Q: What does r²SCAN+D3(BJ) give for CsO3RbSn2 (R-3m, No. 166) (-2.4% (10-10) biaxial strain)?
A: The average volume per atom is 23.5 Å³/atom.

Q: What does DFT (PBEsol) give for Al2Ga2P3Sb (P3m1, No. 156)?
A: The average volume per atom is 22.2 Å³/atom.

Q: What does mBEEF give for FNa3Te (Pm-3m, No. 221)?
A: The average volume per atom is 20.0 Å³/atom.

Q: What does DFT (PBEsol) give for Ti6HfV2In3 (Cmmm)?
A: The average volume per atom is 17.4 Å³/atom.

Task: estimate the HISS result for Mg8Cu2AlZn (P422).
Answer: average volume per atom 19.4 Å³/atom

Task: estimate the GAM result for B2CrV (Amm2, No. 38) (at 5 gigapascals).
Answer: average volume per atom 8.2 Å³/atom

In experiments on unstrained GaN (P63mc), the volume is 11.52 Å³/atom (diffraction).
Task: estimate the MS-B86bl result for zinc-blende gallium(III) nitride (uniaxially strained by -1.5% along [111]).
Answer: average volume per atom 11.4 Å³/atom

Task: estimate the PET-MAD-S 1.6 (machine-learned potential) result for BeHg4STe4 (Imm2).
Answer: average volume per atom 30.5 Å³/atom

Task: estimate the WC result for Ba3MgN (Pm-3m, No. 221).
Answer: average volume per atom 35.2 Å³/atom

Q: What does DFT (PBEsol) give for AuCs3K2Sb2 (R-3m, No. 166) (-1.2% (0001) biaxial strain)?
A: The average volume per atom is 38.8 Å³/atom.

In the lab, unstrained CaWO4 (I41/a) shows a volume of 13.02 Å³/atom (298 K, diffraction).
Q: What does DFT (PBEsol) give for CaWO4 (I41/a) (-3% uniaxial strain along [001])?
A: The average volume per atom is 12.6 Å³/atom.

Task: estimate the GFN1-xTB (tight binding) result for Al3AsP2 (P3m1, No. 156) (uniaxially strained by +0.75% along [1-100]).
Answer: average volume per atom 21.5 Å³/atom

Task: estimate the vdW-DF3-opt1 result for AlClI2 (P1, No. 1).
Answer: average volume per atom 31.3 Å³/atom

Task: estimate the SevenNet-l3i5+D3(BJ) (machine-learned potential) result for Hg4SSe2Te (Amm2, No. 38).
Answer: average volume per atom 30.1 Å³/atom

Q: What does mBEEF give for Au2LiSn (Fm-3m, No. 225)?
A: The average volume per atom is 17.4 Å³/atom.

Task: estimate the DFT (LDA) result for OSc3Sn (Pm-3m, No. 221).
Answer: average volume per atom 16.3 Å³/atom

Task: estimate the rSCAN result for InMgRh2 (Fm-3m, No. 225).
Answer: average volume per atom 15.6 Å³/atom

Task: estimate the MACE-MPA-0 (machine-learned potential) result for Au2CrIr (P4/mmm, No. 123).
Answer: average volume per atom 16.1 Å³/atom

Task: estimate the DFT (PBEsol) result for AgAlZr (P-6m2, No. 187) (uniaxially strained by -1.5% along [0001]).
Answer: average volume per atom 18.1 Å³/atom

Task: estimate the DFT (PBEsol) result for MoRuTaV (P4mm, No. 99).
Answer: average volume per atom 14.8 Å³/atom

Q: What does SevenNet-0 (machine-learned potential) give for Ir3RuSr8 (Pm-3m, No. 221) (uniaxially strained by -1% along [111])?
A: The average volume per atom is 32.7 Å³/atom.

Q: What does r²SCAN0+SOC give for Pb7Se5Te2 (R-3m)?
A: The average volume per atom is 30.4 Å³/atom.

Task: estimate the PET-OMat-S (machine-learned potential) result for Ga3HfTi2 (P-3m1, No. 164).
Answer: average volume per atom 17.0 Å³/atom

Task: estimate the DFT (r2SCAN) result for PdTe5 (P2/m).
Answer: average volume per atom 29.6 Å³/atom

Task: estimate the vdW-DF result for Hf2NZr (Cmmm, No. 65).
Answer: average volume per atom 18.2 Å³/atom

Task: estimate the DFT (r2SCAN) result for CdMg5O8Zn2 (P4/mmm, No. 123) (at 5 gigapascals).
Answer: average volume per atom 9.8 Å³/atom

Q: What does DFT (PBEsol) give for AgBa2CCo (P4/mmm, No. 123) (at 3 gigapascals)?
A: The average volume per atom is 22.7 Å³/atom.

Q: What does DFT (PBEsol) give for V2Cr2Mo (Amm2)?
A: The average volume per atom is 12.6 Å³/atom.

Task: estimate the PET-MAD-S 1.6 (machine-learned potential) result for CaLi2S4Si (I-42m, No. 121).
Answer: average volume per atom 19.3 Å³/atom

Task: estimate the PBE0 result for O4SnTi (I-4m2, No. 119).
Answer: average volume per atom 12.5 Å³/atom

Task: estimate the SevenNet-0 (machine-learned potential) result for SrIn2 (P4/nmm).
Answer: average volume per atom 32.3 Å³/atom

Task: estimate the SevenNet-0 (machine-learned potential) result for AlInN2 (R3m, No. 160).
Answer: average volume per atom 13.3 Å³/atom